First-principles data

Compound	Symmetry	Case	Method	Remark	Result	observed
orthorhombic Na3O4Pd2	Cmcm	(130) facet	DFT (r2SCAN)	-	surface energy per unit area 0.52 J/m²	-
orthorhombic BiSc2Te	Pbcm	-	r2SCAN+rVV10	-	spectral bandwidth of optical hyperbolicity 0.00 eV; C*ab 4; L* colour parameter 69; a* value -3; CIELAB b* 3; lowest plasma energy ħω_p over all polarisations 2.61 eV	-
tetragonal AlFe	P4/mmm	-	DFT (r2SCAN)	-	E_form -0.20 eV per atom	AlFe (B2, Pm-3m): formation enthalpy = -12.2 kcal/mol
tetragonal BaNi2Si2	I4/mmm	-	DFT (r2SCAN)	-	mean atomic volume 19.5 Å^3/atom	BaNi2Si2 (Cmcm): volume = 19.70 Å³/atom (diffraction)
monoclinic Al2Cu2S3Se	C2	-	hybrid DFT (HSE06)	-	largest principal value of the lattice thermal conductivity tensor at 300 K (HSE06, phonon BTE) 5.81 W/m-K	-
PrPdSb	P63/mmc	-	r2SCAN, for the best-conducting or the mean polarisation	above a zero of ε1 at 0.50 eV that is too damped to count	ħω_p of the lowest plasmon (most conductive polarisation or polarisation average) 13.22 eV	-
Ta2C	P-31m	-	DFT (r2SCAN)	-	rigidity modulus 150 GPa; E 382 GPa	-
orthorhombic LaO3Ti	Pnma	-	r2SCAN+rVV10	-	E_form -3.59 eV per atom	-